DFT results

Mg6GaSn (P4/mmm)
functional: PBEsol
density of electronic states g(E) within roughly 0.4 eV on either side of the Fermi level: 0.370 states/eV per atom

Ta5RhPt4 (No. 123), neutral Pt-on-Rh antisite defect, cell size N_atoms = 40
functional: r2SCAN
density of electronic states g(E) within roughly 0.4 eV on either side of the Fermi level: 0.581 states/eV per atom

V4MoPt5(110) surface (No. 123), 7.6 Å thin film
functional: vdW-DF3-opt2
remark: doubtful: it includes the strain energy of another functional's geometry
surface energy per unit area: 2.94 J/m2

Ta2Ni3Zn (P63/mmc), (10-10) surface, 4.2 Å film
functional: HSEsol
work function Φ: 4.14 eV

Cu2SnTe3 (Imm2)
functional: r2SCAN
unit-cell parameter a: 4.364 Å
unit cell dimension b: 12.98 Å
lattice constant c: 6.081 Å
expt.: a = 4.274, b = 12.833 Å (powder XRD, on the paper's own axes)

half-Heusler HfRuSb(110) surface, 4.4 Å thin film
functional: r2SCAN+SOC
work function Φ: 4.05 eV

RuO2 (No. 136), neutral O vacancy, cell size N_atoms = 24
functional: rev-vdW-DF2
density of electronic states g(E) within roughly 0.4 eV on either side of the Fermi level: 0.709 states/eV per atom

AgF2H(11-20) surface (No. 166), 7.4 Å thin film
functional: r2SCAN
z_max − z_min of the slab's atomic positions: 5.544 Å
smallest interatomic separation: 1.137 Å

LaRu2P2 (I4/mmm), (101) surface, 11.3 Å film
functional: vdW-DF-cx
remark: doubtful: it includes the strain energy of another functional's geometry
surface energy per unit area: 1.96 J/m2

VCrIrSi (No. 216)
functional: PBEsol
enthalpy of formation: -0.50 eV atom⁻¹

Fr2NaInBr6 (Fm-3m), neutral In interstitial, 30-atom cell, from the pure elements
functional: PBEsol
formation energy E_f: 1.93 eV

Sc3InTi2Zn2N2 (Fmmm)
functional: BEEF-vdW
enthalpy of formation: -0.64 eV atom⁻¹

PtAl4Ge(101) surface (No. 123), 3.4 Å thin film
functional: r2SCAN
mean nearest-neighbour distance: 2.466 Å
z_max − z_min of the slab's atomic positions: 1.345 Å
smallest interatomic separation: 2.411 Å

TaNb7N12 (No. 6)
functional: r2SCAN+SOC
remark: doubtful: it includes the strain energy of another functional's geometry
enthalpy of formation: -1.14 eV atom⁻¹

Co7Cu3 (No. 187)
functional: mBEEF
remark: doubtful: it includes the strain energy of another functional's geometry
enthalpy of formation: 0.05 eV atom⁻¹

Ba2TiNbO6 (No. 123), neutral O vacancy (next to 2 Ti), cell size N_atoms = 30
functional: r2SCAN
avg. 1NN radial relaxation around the defect (+ outward, − inward): 0.131 Å
displacement d_max of the most displaced host atom: 0.131 Å

In3Ga3STe5, sheet
functional: HSE06
unit-cell parameter a: 4.131 Å
unit cell dimension b: 24.18 Å
out-of-plane distance between the outermost atoms: 5.460 Å

Ca2Cu2Ga(100) surface (No. 15), 13.7 Å thin film
functional: vdW-DF2
density of electronic states g(E) within roughly 0.2 eV on either side of the Fermi level: 0.571 states/eV per atom

Al5B20C2N23 (No. 1), middle one of the dopant pairs
functional: MS-PBEl
theoretical largest energy gap near the Fermi level: 2.172 eV
theoretical energy of the lowest unoccupied state relative to the highest occupied state: 0.717 eV

SrAu6Si (No. 166)
functional: MACE-MPA-0 (machine-learned potential)
remark: without LO-TO splitting
ω_max(Γ): 324 cm⁻¹

Ga5AlNP5 (No. 6), Cd incorporated on the Ga sublattice (site 4 of 5), 1/10 substitution
functional: HSE06
remark: doubtful: it includes the strain energy of another functional's geometry
substitutional energy: 1.92 eV

KLaZr2O6 (No. 121)
functional: r2SCAN
atomic volume: 13.9 Å³/atom

LaAuPb (Cmc21), Sr substituting for La, 1 in 8
functional: r2SCAN+rVV10
remark: doubtful: it includes the strain energy of another functional's geometry
substitutional energy: 0.44 eV

Zr2VN2(110) surface (No. 12), 8.2 Å thin film
functional: r2SCAN+rVV10
work function Φ: 3.01 eV